Formula & Space group & System & Method & Remark & Calculated band gap [eV] & observed \\
\hline
KMnCl₃ & P4/mbm, #127 & - & r2SCAN & not the ground state & 2.38 & - \\
Sr₂ScBiO₆ & P2₁/c, #14 & - & HISS+SOC & - & 4.66 & - \\
Mg2CdZnSe4 & P3m1 & (11-20) surface, 6.3 Å film & HSE06 & - & 3.18 & - \\
Pb2SnSTe2 & P-3m1 & - & HSEsol & - & 0.54 & - \\
CaZn₃Ge₂ & C2/m, #12 & - & r2SCAN-L & - & 0.00 & - \\
RhNi₄Cu₄(110) slab & I4/mmm, #139 & 10.7 Å slab & WC & - & 0.00 & - \\
Ir3B2 & Fdd2 & (010) surface, 12.0 Å film & PBEsol & - & 0.00 & - \\
ScAl₂Si₂(0001) slab & P3̄m1, #164 & 12.3 Å slab & HSE12 & - & 0.00 & - \\
Mg₄CdHgSe₆ & P1, #1 & - & r2SCAN & - & 2.02 & - \\
Yb₂O₂Se & P3̄m1, #164 & - & M11 & 4f levels left out & 7.42 & - \\
orthorhombic AgAlO₂(100) slab & - & 8.0 Å slab & HSE06 & - & 2.21 & bulk AgAlO2 (Pna21): band gap = 2.95 eV (powder) \\
Ba₂TiMnSe₆ & - & (101̄0) slab, thickness ~12 Å, S replacing the outermost Se atoms & r2SCAN & - & 0.00 & - \\
Cd₂Zn₃S₄Se(100) slab & Imm2, #44 & 7.9 Å slab & HISS & - & 3.32 & - \\
BaHfS₃ & Pnma, #62 & - & HSE06 & - & 2.00 & - \\
CeCoGe & P4/nmm, #129 & - & r2SCAN & - & 0.00 & - \\
MgCdZnSe₃ & Imm2, #44 & - & SOGGA11-X & - & 4.06 & - \\
Fe₇Co₂(101̄0) slab & P3̄m1, #164 & 6.9 Å slab & HSE03 & - & 0.00 & - \\
MgZr₂N & R3m, #160 & - & TASK & - & 0.00 & - \\
rhombohedral As₂Te₃ & - & two-dimensional crystal, number of layers: 3 & HISS+SOC & - & 0.58 & bulk As2Te3 (amorphous): optical gap = 0.83 eV (300 K, liquid quenched) \\
VCoNi2Si5 & Imm2 & - & LDA & - & 0.00 & - \\
monoclinic HfO₂(100) slab & P2₁/c, #14 & 15.1 Å slab & LDA & - & 3.62 & bulk HfO2 (monoclinic, P21/c): band gap = 6.0 eV (approximate) \\
Pt₂Pd(110) slab & I4/mmm, #139 & 3.9 Å slab & r2SCAN+D3(BJ)-ATM & - & 0.00 & - \\
Zn₅Se₂Te₃(100) slab & Imm2, #44 & 4.2 Å slab & HSE06 & - & 3.31 & - \\
TiIr2RhAl4 & R-3m & (11-20) surface, 6.4 Å film & HSE06 & not the ground state & 0.00 & - \\
Cs3Rb2CuSb2 & R-3m & (11-20) surface, 12.5 Å film & HSE06 & - & 0.78 & - \\
Y₃Se₂S₂(001) slab & C2/m, #12 & 20.4 Å slab & PBEsol & - & 0.00 & - \\
Sr₈TeSe₅ & C2/m, #12 & - & HSE06 & - & 0.00 & - \\
RuIn₃ & - & (100) slab, thickness ~7 Å, Cd replacing the outermost In atoms & HSE06 & - & 0.00 & - \\
MnFe₂Ni₃(110) slab & Amm2, #38 & 3.7 Å slab & HSE06 & - & 0.00 & - \\
CoAl₁₂(001) slab & Im3̄, #204 & 3.7 Å slab & HSE06 & - & 0.00 & - \\
TaWN₂ & P3m1, #156 & - & r2SCAN & - & 0.00 & - \\
AuCuSn₃(110) slab & P1̄, #2 & 7.6 Å slab & HSE06 & - & 0.00 & - \\